Calculated properties

* InN [P6_3/mmc]: PET-OMAD-S (machine-learned potential) volume 13.0 Å³/atom; vs experimental value: InN (P63mc): volume = 15.39 Å³/atom (diffraction)
* ZrTiS2Se2 [P3m1]: r2SCAN+rVV10 volume 22.5 Å³/atom
* RbCuVN2 [P-4m2]: GGA-PBEsol DOS near E_F (about ±0.2 eV) 0.406 states/eV per atom, electron spin polarization in an energy window around E_F 44.91 %, highest spin moment of any atom 0.678 μ_B
* Ga2ScB3As6 [P3m1]: PET-OMAD-S (machine-learned potential) volume 18.2 Å³/atom
* SnS, 2D sheet, +0.8% uniaxial strain along a shortest lattice vector: HSE06 hybrid DFT calculated min. direct gap 1.881 eV
* Au3InSn4 [P-3m1]: PET-MAD-S 1.6 (machine-learned potential) G_Hill 11.33 GPa, VRH Young's modulus 31.80 GPa, elastic stiffness coefficient c11 85.30 GPa, elastic stiffness coefficient c12 56.03 GPa, elastic stiffness coefficient c13 48.56 GPa, elastic stiffness coefficient c33 50.92 GPa
* Li3AgF4 [R-3m]: SevenNet-l3i5+D3(BJ) (machine-learned potential) G_Hill 21.30 GPa, VRH Young's modulus 58.34 GPa, elastic stiffness coefficient c11 122.8 GPa, elastic stiffness coefficient c12 49.39 GPa, elastic stiffness coefficient c13 43.95 GPa, elastic stiffness coefficient c33 154.0 GPa
* ordered Hf0.5Ti0.5Br4 [P2]: r2SCAN meta-GGA (remark: doubtful) electron effective mass 3.68 m_0
* C [R-3m], +1% uniaxial strain along [1-100]: GFN1-xTB (tight binding) E(ε) − E(0) 2.817 meV atom⁻¹, axial stress under uniaxial loading (tensile positive) 10.35 GPa
* ordered Ge0.125Si0.875C [Pm]: r2SCAN meta-GGA (remark: doubtful) electron effective mass 0.32 m_0
* hexagonal close-packed Ni, +1.5% biaxial strain in the (0001) plane: revPBE total magnetic moment per atom 0.66 μB/atom; vs experimental value: unstrained Ni (Fm-3m): saturation moment per atom = 0.606 μB (extrapolated to 0 K)
* Cs2AgBiBr6 [P4/mmm], +1.5% uniaxial strain along [100]: PET-OMAD-S (machine-learned potential) volume 36.6 Å³/atom
* CaSrHf2O6 [Amm2]: SevenNet-l3i5 (machine-learned potential) volume 14.1 Å³/atom
* ordered CdTe0.75Se0.25 [P-43m], -1.5% biaxial strain in the (111) plane: PET-OMAD-S (machine-learned potential) volume 32.1 Å³/atom
* ordered In0.8Al0.2Sb [Imm2], on the lattice of Ga4AlSb5: GGA-PBE ⟨d_NN⟩ 2.663 Å, ⟨d_NN⟩ (In site, 4-fold coordination) 2.724 Å
* Cd5Zn2SSe6 [R3m], +4.5% biaxial strain in the (10-10) plane: GGA-PBEsol volume 27.0 Å³/atom
* Mn6InGaN2 [P4/mmm], -1.5% biaxial strain in the (001) plane: GGA-PBEsol volume 10.6 Å³/atom
* ordered Ga0.5Al0.5P [R3m], +3% biaxial strain in the (0001) plane: GGA-PBEsol (remark: without LO-TO splitting) highest-frequency Γ mode without LO–TO splitting 419 cm-1
* ordered Hf0.5Zr0.5N [P-6m2]: optB88-vdW (remark: doubtful) Fermi-surface average of v_F 4.702 10⁵ m/s
* Mo4Te3 [R-3m]: DFT-LDA ΔH_f 0.47 eV atom⁻¹
* SrFe3Ge4O12 [C2]: PBE+U lattice parameter along the a axis 10.33 Å, unit-cell parameter b 9.391 Å, lattice constant c 5.522 Å, conventional unit cell angle β 105.6 degrees
* Fe3Si [Fm-3m], at 5 GPa: GGA-PBEsol DOS near E_F (about ±0.2 eV) 0.888 states/eV per atom, Fermi-surface average of v_F 1.961 10⁵ m/s, electron spin polarization in an energy window around E_F 17.40 %, highest spin moment of any atom 2.424 μ_B; vs experimental value: Fe3Si (DO3 ordered, Fm-3m) at ambient pressure: ordered moment = 1.35 μB (for Fe, polarized neutron diffraction)
* Ti2V2Si3Ge [Pm], +1.2% uniaxial strain along [100]: PW91 DOS near E_F (about ±0.2 eV) 0.702 states/eV per atom
* CdSnSiGeO7 [P1], -1.2% uniaxial strain along [010]: mBJ (remark: doubtful) hole effective mass m_h* harmonically averaged over directions 2.268 m_0
* Ga3AlN4 [Cm], +2% biaxial strain in the (001) plane: GLLB-SC calculated min. direct gap 3.233 eV; vs experimental value: Ga3AlN4 (alloy, P63mc): band gap = 3.95 eV (film, 106 nm, 300 K, spectroscopic ellipsometry)
* HfZrSi2O8 [Amm2]: r2SCAN meta-GGA volume 11.1 Å³/atom
* RbAgAu6S4 [Cm]: GGA-PBE volume 27.7 Å³/atom
* 1T-HfS2: SevenNet-l3i5+D3(BJ) (machine-learned potential) volume 21.6 Å³/atom
* AlN [P-6m2]: r2SCAN+rVV10 (remark: without LO-TO splitting) highest-frequency Γ mode without LO–TO splitting 872 cm-1; vs experimental value: AlN (F-43m): highest zone-centre phonon = 646 cm⁻¹ (film, infrared spectroscopic ellipsometry)
* InVP2Br2 [P-6m2], -3% uniaxial strain along [1-100]: PBE+D3(BJ) DOS near E_F (about ±0.2 eV) 0.574 states/eV per atom, E(ε) − E(0) 3.454 meV atom⁻¹, axial stress under uniaxial loading (tensile positive) -1.570 GPa
* GaAlO3 [Cm], +1% biaxial strain in the (001) plane: PBE+D3(BJ) (remark: doubtful) hole effective mass m_h* harmonically averaged over directions 4.180 m_0
* PbHgSeTe [P6_3mc], +2.4% biaxial strain in the (0001) plane, other dimensions held: DFT-LDA calculated band-gap energy 0.33 eV